Simulation summary

| Compound | Symmetry | System | Functional | Remark | Result | experimental value |
|---|---|---|---|---|---|---|
| Ni4BSi | P4/mmm, #123 | - | HSE06 hybrid DFT | - | mean density of states in a window of roughly ±0.2 eV centred on E_F 0.155 states/eV per atom | - |
| CoY3Te | P2_1/m, #11 | - | HSE06 hybrid DFT | - | calculated energy gap 0.00 eV | - |
| Cu4Ag2Al9 | C2/m | +1.5% uniaxial strain along [010], other dimensions held | AM05 | - | mean density of states in a window of roughly ±0.4 eV centred on E_F 0.320 states/eV per atom | - |
| Co2TiHfB6 | C2/m, #12 | at p = 2.5 GPa | HSE06 hybrid DFT | - | mean density of states in a window of roughly ±0.4 eV centred on E_F 0.129 states/eV per atom | - |
| Hg3Cd5S8 | P3m1, #156 | P3m1-type order, 25% pairs of dissimilar atoms | BEEF-vdW | - | calculated energy gap 0.33 eV | - |
| WMoNb2Se8 | Pm, #6 | +2% equibiaxial strain in (001) | r2SCAN+D3(BJ) | doubtful: the cells may differ in a second way, such as a distortion that only some of them made, so their differences needn't come from the stated change | 589 nm reflectivity 35.74 %; refractive index at a wavelength of 589 nm 3.840; optical constant k at λ = 589 nm 0.690; refractive index at a wavelength of 193 nm 1.738; optical constant k at λ = 193 nm 2.258 | - |
| SnY4PTe2 | Imma, #74 | C2/m-type order, 62% pairs of dissimilar atoms | r2SCAN+SOC | doubtful: it includes the strain energy of another functional's geometry | ΔE relative to the P2/m ordered structure (46% unlike pairs) 74.42 meV atom⁻¹ | - |
| In4Pb3O9 | R32, #155 | - | EV93 | - | effective mass of electrons 0.65 m0 | - |
| AlAgO2 | Pna2_1, #33 | +1.5% [010] uniaxial strain | r2SCAN meta-GGA | - | unit-cell edge length a 5.359 Å; lattice parameter b 7.073 Å; c 5.388 Å; mass per unit volume 5.426 g/cc; average nearest-neighbor distance ⟨d_NN⟩ 1.910 Å; minimum first-shell coordination distance d_min of Al 1.756 Å | AlAgO2 (Pna21): a = 5.431, b = 6.98, c = 5.375 Å (diffraction, on the paper's own axes) |
| TaNb5Mo6 | Immm | - | r2SCAN meta-GGA | - | unit-cell edge length a 4.553 Å; lattice parameter b 6.443 Å; c 13.65 Å; mass per unit volume 10.13 g/cc; average nearest-neighbor distance ⟨d_NN⟩ 2.784 Å; minimum first-shell coordination distance d_min of Ta 2.790 Å | - |
| ZnCdPb2Se4 | Pmmm, #47 | - | HSE06 hybrid DFT | - | calculated energy gap 0.00 eV | - |
| AuCuSb2O2Se2 | P-4m2 | - | r2SCAN meta-GGA | doubtful: the gap is so narrow that the bands may be crossed or inverted | calculated energy gap 0.11 eV | - |
| RbCs3OI2 | Immm, #71 | +1% equibiaxial strain in (001) | DFT (PBEsol) | - | cell volume per atom 44.0 Å³ per atom | - |
| Ba6SnO8 | Fm-3m | - | SevenNet-0 (machine-learned potential) | - | formation energy from the elements -2.42 eV/atom | - |
| Pt3Nb | Pm-3m, #221 | +0.75% [001] uniaxial strain | SOGGA | - | cell volume per atom 15.3 Å³ per atom | unstrained Pt3Nb (P21/m): volume 15.35 Å³/atom (diffraction) |
| AlGaN2 | P3m1 | - | PET-OMAD-S+D3(BJ) (machine-learned potential) | - | cell volume per atom 8.7 Å³ per atom | - |